BaSrAlTaO₆ (space group F4̄3m, #216)
functional: DFT (PBEsol)
bulk modulus: 180 GPa

TeSeO₆ (space group Pnn2, #34)
functional: r2SCAN meta-GGA
electron effective mass: 0.43 m_e

HgCu (space group R-3m)
functional: r2SCAN meta-GGA
density of states within about 0.4 eV of the Fermi level: 0.251 states/eV per atom
highest zone-centre vibration of the computed cell: 138.6 cm⁻¹

Pb₂MnO₃ (space group Immm, #71)
functional: HSEsol
remark: not the ground state
magnetic moment: 0.62 μB/atom

AgTlO₂ (space group C2/m, #12)
functional: MACE-MPA-0 (machine-learned potential)
volume: 17.2 Å³/atom

YCuRh2C (space group P4/mmm)
functional: DFT (PBEsol)
lowest optical phonon at the zone centre (negative if imaginary): -187.5 cm⁻¹

WSi₅C₆ (space group P3m1, #156)
functional: GFN1-xTB (tight binding)
density of states within about 0.4 eV of the Fermi level: 0.207 states/eV per atom
shear modulus (Hill average): 109.6 GPa
Young's modulus (Hill average): 277.0 GPa
elastic constant C11: 344.9 GPa
elastic constant C12: 122.6 GPa
elastic constant C13: 102.2 GPa

W₂Nb₂Si₃Ge (space group Pm, #6)
functional: HISS
calculated band gap: 0.00 eV

beta-moly disilicide (space group P6₂22, #180), +2.4% biaxial strain in (101̄0), no Poisson relaxation
functional: r2SCAN meta-GGA
remark: without LO-TO splitting
highest zone-center phonon: 385 cm-1
lab value: unstrained MoSi2 (I4/mmm): highest zone-centre phonon = 440 cm⁻¹ (Raman scattering)

TaNbAsP₃ (space group Cm, #8)
functional: MACE-MPA-0 (machine-learned potential)
volume: 16.5 Å³/atom

ZrPtCu₂ (space group Cmcm, #63)
functional: DFT (PBEsol)
lowest optical phonon at the zone centre (negative if imaginary): 78.68 cm⁻¹

Y₂LuGaN (space group P4/mmm, #123), keeping the Y₂ScGaN lattice
functional: DFT (PBEsol)
density of states within about 0.2 eV of the Fermi level: 0.359 states/eV per atom
Drude plasma energy (mean over directions): 3.443 eV
Drude plasma energy (in the basal plane): 3.517 eV
Drude plasma energy (along c): 3.290 eV
resistivity times mean free path, ρλ (mean over directions): 20.63 10⁻¹⁶ Ω m²
resistivity times mean free path, ρλ (in the basal plane): 19.80 10⁻¹⁶ Ω m²